orthorhombic Rh₆VTi₅(001) surface in Immm, orthorhombic, slab thickness = 18.1 Å; r²SCAN; surface energy 2.3 J/m2
C40 chromium disilicide(0001) surface in P6₂22, hexagonal, slab thickness = 8.4 Å; LDA (remark: doubtful: it includes the strain energy of another functional's geometry); surface energy 2.2 J/m2
α-iron disilicide(110) surface, slab thickness = 11.4 Å; PBEsol; work function 4.9 eV; vs expt.: FeSi2 (Cmce): work function 4.7 eV (film, ultraviolet photoelectron spectroscopy)
YPdGe2 in P21/m, Zr substituting for Y, 1 in 8; SevenNet-0 (machine-learned potential); substitution energy 1.0 eV